Compound, Space group, observed, Method, Longitudinal speed of sound [km/s], Transverse speed of sound [km/s], Debye temperature [K]
body-centered cubic Na, -, "longitudinal speed of sound 3310 m/s (bcc), transverse speed of sound 1620 m/s (at 12 MHz), Debye temperature 158 K (bcc)", r2SCAN, 3.38, 1.70, 157
C15 Bi2Cs, -, "Debye temperature 123 K (single crystal, calorimetric, low-temperature specific heat)", PBE, 2.28, 1.15, 112
L12 AlNi3, -, "Debye temperature 462 K (from elastic constants, from measured elastic moduli)", RPBE, 6.21, 3.39, 488
AsCV2 MAX phase, -, "Debye temperature 444 K (211 MAX phase, calorimetric)", LAK, 7.61, 4.44, 637
tetragonal CoGe3La, I4mm, -, vdW-DF3-opt2, 4.84, 2.75, 343
half-Heusler NiSnTi, -, "Debye temperature 417 K (calorimetric, low-temperature specific heat)", vdW-DF3-opt2, 5.57, 3.11, 399
NaBrO3, P213, "longitudinal speed of sound 3.945 km/s (cubic, single crystal, 300 K, Hill average of single-crystal constants, adiabatic, ultrasonic pulse), transverse speed of sound 2.235 km/s (cubic, single crystal, 298 K, Hill average of single-crystal constants, adiabatic, ultrasonic pulse), Debye temperature 217 K (from elastic constants, BrO3 counted as one unit)", revPBE+D3, 3.96, 2.29, 304
zinc-blende AsIn, F-43m, "longitudinal speed of sound 4.28 km/s, transverse speed of sound 2.35 km/s, Debye temperature 249 K (sphalerite, 0 K)", rev-vdW-DF2, 3.93, 2.14, 230